* CuS$_2$Zn in #12: WC volume 16.1 Å³/atom
* C$_3$Pb$_2$Si$_3$Sn$_2$ in #160, at 4 GPa: DFT-LDA volume 16.8 Å³/atom
* ordered In$_{0.5}$Al$_{0.5}$N in #156, at 6 GPa: DFT-LDA volume 12.2 Å³/atom
* L12 MnNi$_3$ in #221, +1% isotropic strain within the (111) plane: MEAM (force field) volume 11.4 Å³/atom [lab value: unstrained MnNi3 (Pm-3m): volume = 11.60 Å³/atom (diffraction)]
* Pt$_2$RuSi$_8$Ti in #65, at 12 GPa: CHGNet 0.3.0 (machine-learned potential) volume 14.5 Å³/atom
* Pt6TiSi2 in P-6, at 9 GPa: DFT (PBEsol) volume 14.2 Å³/atom
* NbW$_2$ in #139: PET-OMAD-S (machine-learned potential) volume 16.3 Å³/atom
* MoNbSe$_6$Sn in #156: rev-vdW-DF2 volume 22.6 Å³/atom
* Si$_4$TiV in #38: DFT (PBEsol) volume 13.3 Å³/atom
* NbAs in I41md: RPBE volume 18.1 Å³/atom [lab value: volume = 17.39 Å³/atom (diffraction)]
* Ge$_2$NiPt$_3$Si$_2$ in #6: DFT (r2SCAN) volume 15.1 Å³/atom
* AuLiScSn in #216: DFT (r2SCAN) volume 18.5 Å³/atom